{"formula": "normal spinel MgAl2O4", "case": "+2% uniaxial strain along [110]", "xc": "HSE", "calculated lowest direct band-gap energy E_dir [eV]": 7.011}
{"formula": "PNO", "sg": "I212121", "xc": "r2SCAN+D4", "calculated lowest direct band-gap energy E_dir [eV]": 6.317}
{"formula": "scheelite-type YVO4", "sg": "I41/a", "case": "+2% uniaxial strain along [001], other dimensions held", "xc": "PBE0", "calculated lowest direct band-gap energy E_dir [eV]": 5.155, "experiment": "unstrained YVO4 (I41/amd): band gap 3.8 eV"}
{"formula": "CaIn2TiO6", "sg": "R3", "case": "at 6 GPa", "xc": "r2SCAN+D3(BJ)", "calculated lowest direct band-gap energy E_dir [eV]": 3.605}
{"formula": "SrGaPO", "sg": "P3m1", "xc": "evGW@r2SCAN", "calculated lowest direct band-gap energy E_dir [eV]": 3.626}
{"formula": "Ba3Sb2", "sg": "P-3m1", "case": "on the lattice of Ba3Bi2", "xc": "r²SCAN", "calculated lowest direct band-gap energy E_dir [eV]": 0.969}
{"formula": "CaSnSe2", "sg": "R-3m", "xc": "HSE", "calculated lowest direct band-gap energy E_dir [eV]": 1.437}
{"formula": "Mg2Cd3ZnTe6", "sg": "P-4m2", "xc": "optB88-vdW", "calculated lowest direct band-gap energy E_dir [eV]": 1.117}
{"formula": "γ-H4NBr", "sg": "P4/nmm", "case": "+1.5% uniaxial strain along [100], other dimensions held", "xc": "PBEsol+D3", "calculated lowest direct band-gap energy E_dir [eV]": 4.690}
{"formula": "YInO3", "sg": "Pnma", "case": "-1.6% biaxial strain in the (010) plane", "xc": "DD-r2SCANH", "calculated lowest direct band-gap energy E_dir [eV]": 5.426}
{"formula": "Zr2TiPt3GeSi2", "sg": "Imm2", "case": "+1.5% shear strain between [010] and [001]", "xc": "HSE", "calculated lowest direct band-gap energy E_dir [eV]": 1.871}
{"formula": "NaHS", "sg": "I4/m", "case": "-2.4% biaxial strain in the (001) plane", "xc": "HSE", "calculated lowest direct band-gap energy E_dir [eV]": 3.945}
{"formula": "CaZn2PI3", "sg": "Pm", "xc": "DD-PBE0", "calculated lowest direct band-gap energy E_dir [eV]": 3.827}
{"formula": "kesterite-type Cu2ZnSnS4", "case": "+2.4% biaxial strain in the (001) plane", "xc": "HSE", "calculated lowest direct band-gap energy E_dir [eV]": 1.196}
{"formula": "GaAl2BN4", "sg": "I-42m", "case": "-1% biaxial strain in the (001) plane", "xc": "vdW-DF-C09", "calculated lowest direct band-gap energy E_dir [eV]": 3.165}
{"formula": "Ba2SiO4", "sg": "I4/mmm", "xc": "rMGGAC", "calculated lowest direct band-gap energy E_dir [eV]": 3.854}
{"formula": "CaMgC4", "sg": "Cmmm", "xc": "HSE", "calculated lowest direct band-gap energy E_dir [eV]": 3.780}
{"formula": "ScInAl2N4", "sg": "P2/m", "case": "+2% biaxial strain in the (001) plane", "xc": "OFR2", "calculated lowest direct band-gap energy E_dir [eV]": 2.013}
{"formula": "Be3ZnSeTe3", "sg": "Pm", "case": "+1% biaxial strain in the (100) plane", "xc": "MVS", "calculated lowest direct band-gap energy E_dir [eV]": 2.468}
{"formula": "InAl2N3", "sg": "P-3m1", "xc": "RS-DDH", "calculated lowest direct band-gap energy E_dir [eV]": 4.200}
{"formula": "Ag2CdSiS4", "sg": "Pmn21", "case": "+1.6% biaxial strain in the (010) plane", "xc": "HSE", "calculated lowest direct band-gap energy E_dir [eV]": 2.162, "E_strain [meV/atom]": 2.851, "average in-plane stress (σxx + σyy)/2 (tensile > 0) [GPa]": 1.278, "experiment": "unstrained Ag2CdSiS4 (Pmn21): band gap 2.56 eV (powder, diffuse reflectance)"}
{"formula": "Sr5Se4Te", "sg": "Immm", "case": "+3.6% uniaxial strain along [001]", "xc": "HSE", "calculated lowest direct band-gap energy E_dir [eV]": 2.810}
{"formula": "SrGeSO6", "sg": "P312", "xc": "HSE", "calculated lowest direct band-gap energy E_dir [eV]": 5.874}
{"formula": "Sc2AlN3", "sg": "C2/m", "case": "+0.75% shear strain between [010] and [100]", "xc": "GGA-PBEsol", "calculated lowest direct band-gap energy E_dir [eV]": 1.239}
{"formula": "K3MgCdBiO6", "sg": "C2", "case": "on the lattice of K3MgCoBiO6", "xc": "HSE", "calculated lowest direct band-gap energy E_dir [eV]": 3.332}
{"formula": "ordered GaP0.75Sb0.25", "sg": "P3m1", "xc": "HSE", "calculated lowest direct band-gap energy E_dir [eV]": 0.318}
{"formula": "Tl2HgSiSe4", "sg": "I-42m", "xc": "HISS+SOC", "calculated lowest direct band-gap energy E_dir [eV]": 1.397}
{"formula": "CsYHgBr6", "sg": "P312", "case": "at 2 GPa", "xc": "GW (G0W0@PBE)", "calculated lowest direct band-gap energy E_dir [eV]": 3.559}
{"formula": "Mg2LaNbO6", "sg": "R3", "xc": "GGA-PBEsol", "calculated lowest direct band-gap energy E_dir [eV]": 3.720}
{"formula": "BeCd3S4", "sg": "I-42m", "case": "on the lattice of BeCd3Se4", "xc": "evGW0@PBEsol", "calculated lowest direct band-gap energy E_dir [eV]": 2.140}
{"formula": "SnPb2Se3", "sg": "P-3m1", "xc": "r²SCAN", "calculated lowest direct band-gap energy E_dir [eV]": 0.275, "experiment": "SnPb2Se3 (alloy, Fm-3m): band gap 0.1 eV (film, doped, 2 K, infrared Landau-level magneto-spectroscopy)"}
{"formula": "Au2N2C2SO", "sg": "Pm", "xc": "TASK", "calculated lowest direct band-gap energy E_dir [eV]": 2.910}